Calculated properties

According to LDA, hexagonal Os2Zr in P63/mmc, hexagonal has a 1/α at 30.4 nm (TDDFT) of 12.9 nm, a 1/α at 58.4 nm (TDDFT) of 6.2 nm, a TDDFT reflectance at 30.4 nm of 2.32 % and a TDDFT reflectance at 58.4 nm of 26.4 %.
At the r2SCAN level, Na2IrO3 in C2/m shows a ΔEf of -1.37 eV per atom.
According to r2SCAN, tetragonal Ni2YSi2 in I4/mmm, tetragonal has an imaginary part of the interband dielectric function averaged over 800–2500 nm of 26.9, a ⟨σ_abs⟩/V over the 700–1350 nm band for a small sphere in H₂O of 7.2 μm² per μm³ and a ⟨σ_abs⟩/V over the 400–700 nm band for a small sphere in H₂O of 21.8 μm² per μm³.
At the r2SCAN+rVV10 level, tetragonal CaN2 in I4/mmm, tetragonal shows an optical transmission window width above the lowest-energy plasmon of 0.71 eV, a bandwidth of hyperbolic dispersion of 0.34 eV, a metric chroma (C*) of 2, a color coordinate L* of 96, an a* (CIE 1976 L*a*b*) of -1 and a CIE b* of 2.
At the r2SCAN level, hexagonal Cu4KRbSi2 in P-6m2, hexagonal shows a magnetization M of 0.00 μB per atom.
At the r2SCAN level, rhombohedral Ca2N in R-3m, rhombohedral shows a volume per atom of 24.0 Å³ per atom. Measurements on it find a volume of 24.02 Å³/atom (298 K, diffraction).
According to r2SCAN, Nb2CS MAX phase in P63/mmc has a ρ of 6.91 g/cm³, an energy relative to competing phases of 17 meV per atom, a cohesive energy of 6.80 eV per atom and an electronic density of states at the Fermi level N(EF) of 0.44 per eV per atom.
According to r2SCAN, orthorhombic SnPt3Mg3Sb2 in Imm2, orthorhombic has a volume per atom of 20.8 Å³ per atom.
At the LDA level, orthorhombic WB in Pnma, orthorhombic (compare: structure) shows a volume V calculated within the local density approximation (LDA) of 10.12 Å³ per atom and an E_form calculated within the LDA of -0.391 eV per atom. In the lab, WB (I41/amd) shows a volume of 10.27 Å³/atom (diffraction). In the lab, WB (α, tetragonal Bg α-MoB-type, I41/amd) shows a formation enthalpy of -63 kJ/mol (298 K).
At the HSE06 level, tetragonal Al2BeS4 in I-4, tetragonal shows a theoretical Eg^dir of 3.96 eV and a ρ of 2.37 g/cm³.
At the r2SCAN level, tetragonal Cu2RhHo2 in P4/mbm, tetragonal (remark: 4f moments left out) shows a magnetization M of 0.00 μB per atom.
At the PBEsol level, trigonal Cu2SrKP2 in P-3m1, trigonal shows an intrinsic (phonon-limited) resistivity along the easy transport direction at 300 K of 10.01 micro-ohm cm, a ratio of the largest to the smallest principal resistivity of 2033.77, a phonon-limited electrical resistivity at 77 K from the Ziman formula of 1.78 micro-ohm cm, a phonon-limited TCR at 300 K of 0.39 % per K, a Drude relaxation time at 300 K of 24.2 fs and a plasma frequency (PBEsol) of 3.67 eV.
According to r2SCAN with independent particles and HSE06's gap, at 589 nm, triclinic Mo2Hg2O7 in P-1, triclinic has a birefringence at 589 nm (if below the direct band gap) of 0.477 and an index of refraction at λ = 589 nm (if hν is below the direct bandgap) of 2.56.
At the the learned potential PET-OMATPES, at its own relaxed structure and not DFT's level, rhombohedral VNb2B4C in R-3m, rhombohedral shows a MLIP-relaxed volume of 9.27 Å³ per atom, a MLFF-predicted E_form after MLFF relaxation of -0.684 eV per atom and an energy relative to competing phases from a machine-learning potential at its own optimized geometries of 33 meV per atom.
According to HSE06, monoclinic HgBiSbS4 in Cm, monoclinic has a theoretical energy band gap of 1.52 eV.
According to r2SCAN+D4, trigonal Bi2YLi3Se2S4 in P-3m1, trigonal has a theoretical Eg^dir of 1.80 eV.
According to r2SCAN+rVV10, tetragonal BiNaSe2 in I41/amd, tetragonal has a volume per atom of 25.9 Å³ per atom.
According to phonons alone in PBEsol, at 300 K, SrCuSbF in P4/nmm has an electron mean free path at 300 K of 6.6 nm.
According to r2SCAN+rVV10, orthorhombic CdCl2 in Pnnm, orthorhombic (temperature: 300) has a lattice thermal conductivity along the most conductive direction at 300 K (BTE, r2SCAN) of 1.74 W/m·K, a smallest principal value of the lattice thermal conductivity tensor at 300 K from the Boltzmann transport equation with r²SCAN of 1.56 W/m·K, a ratio of κL in the most conductive direction to that in the least conductive at 300 K (Boltzmann transport, r²SCAN) of 1.11, an average lattice thermal conductivity κL at 300 K without isotope scattering (Boltzmann transport equation, r2SCAN) of 1.68 W/m·K, an average frequency-normalised phonon broadening at 300 K from r2SCAN including dispersion interactions of 5.5 % and a wave-like tunneling fraction of the lattice thermal conductivity at 300 K from r2SCAN with van der Waals corrections of 11 %.
At the HSE06 level, K2Pb2Ge2O7 in P-3 shows a ΔEf of -1.62 eV per atom.
At the r2SCAN level, BaTiO3 in P4/mbm shows a ρ of 5.96 g/cm³ and a cohesive energy of 6.45 eV per atom. In the lab, BaTiO3 (P4mm) shows a density of 5800 kg/m³, or 5.8 g/cm³ (literature input to plate model).
According to r2SCAN+rVV10, Cs4BrF2 in R-3m has a minimum plasma energy over polarizations of 0.05 eV, a solar absorption efficiency of a flat surface of 84 %, a −ε1/ε2 at 1550 nm of 0.00, a power reflection coefficient at 1550 nm of 56 % and a reflectance difference between polarizations at 1550 nm of 62 points.
According to r2SCAN+rVV10, NdIrPt2Be2 in Cmmm has a max. eigenvalue of the ωp tensor of 7.64 eV and a range of the plasma energy ħω_p over all directions (highest minus lowest) of 3.91 eV.
At the r2SCAN level, cubic Cd2LaLi in Fm-3m, cubic shows a ρ of 6.06 g/cm³, an energy relative to competing phases of 20 meV per atom, a cohesive energy of 2.22 eV per atom and an electronic density of states at the Fermi level N(EF) of 0.48 per eV per atom.